rhombohedral BiFeO3 (space group R3c), -1.5% uniaxial strain along [0001] by mBJ -> maximum site-projected spin moment 4.000 Bohr magnetons [lab value: unstrained BiFeO3 (R3c): ordered moment 3.8 μB (for Fe, approximate)]
Ni2GeO4 (space group No. 227) by optB86b-vdW -> maximum site-projected spin moment 1.551 Bohr magnetons [lab value: ordered moment 2.2 μB (spinel, for Ni, neutron diffraction)]
Ba2Er2O5 (space group No. 12) by hybrid DFT (HSE06) -> maximum site-projected spin moment 2.961 Bohr magnetons
CuCrO2 (space group No. 63), at 6 GPa by DFT-LDA -> maximum site-projected spin moment 2.750 Bohr magnetons [lab value: CuCrO2 (R-3m): ordered moment 2.8 μB (for Cr, give or take 0.2, the largest moment of an elliptical helix, at 5 K, by neutron diffraction, on a single crystal)]